DFT-HSE06 run on FeAlF₅ in Immm (remark: without LO-TO splitting) finished: maximum zone-center phonon frequency (no LO-TO splitting) = 685 cm-1
DFT-PBEsol run on 2H-gallium antimonide finished: B0 = 51 GPa [measured: GaSb (F-43m): bulk modulus 56.5 GPa]
PET-OMat-S (machine-learned potential) run on rocksaline MgMoN₂, uniaxially strained by -2% along [0001] finished: cell volume per atom = 9.6 Å³ per atom [measured: unstrained MgMoN2 (P63/mmc): volume 9.68 Å³/atom (298 K, diffraction)]
DFT-r2SCAN run on Pb₃SnSe₃Te in R3m finished: a-axis length = 4.401 Å, c lattice constant = 43.29 Å, calculated density = 7.578 g/cm^3, mean distance to the closest neighbouring atom = 3.055 Å, shortest bond length from Pb to its first coordination sphere = 3.035 Å, maximum distance from Pb to its first-shell neighbors = 3.291 Å
SCAN run on Cs2Ca2SbBi in P4mm (remark: doubtful) finished: directionally averaged hole effective mass (harmonic mean) = 2.389 m_0
DFT-PBEsol run on AlSiP in Cm (remark: doubtful) finished: average high-frequency dielectric constant = 10.35, polarization-averaged long-wavelength refractive index = 3.217
MACE-MPA-0 (machine-learned potential) run on ordered Cd₀.₄Zn₀.₆S₀.₄Te₀.₆ in R3m, at 0.5 GPa finished: lowest Γ-point phonon frequency excluding acoustic modes (imaginary reported as negative) = 23.12 cm-1
DFT-PBEsol run on hexagonal PtSn finished: ab-plane electron-phonon resistivity at 300 K = 6.150 μΩ-cm, phonon-limited resistivity along the c axis at 300 K = 14.09 μΩ-cm, EPC constant λ = 0.350, average distance an electron travels between collisions at 300 K = 14.25 nm
LDA (VWN) run on Fe₃Co₄Ge in P4/mmm, at 8 GPa finished: DOS near EF (about ±0.2 eV) = 0.942 states/eV per atom, spin polarization around the Fermi energy = -58.76 %, maximum atom-resolved spin moment = 2.715 μ_B
vdW-DF-C09 run on AlRhF₆ in R3̄, uniaxially strained by -1.5% along [11̄00] finished: computed minimum vertical band gap = 1.906 eV
DFT-HSE06 run on AlB₃N₄ in P4̄3m, uniaxially strained by -1% along [110] finished: computed band gap = 4.87 eV
vdW-DF-C09 run on Y2SiC2N6 in C2/m finished: cell volume per atom = 12.9 Å³ per atom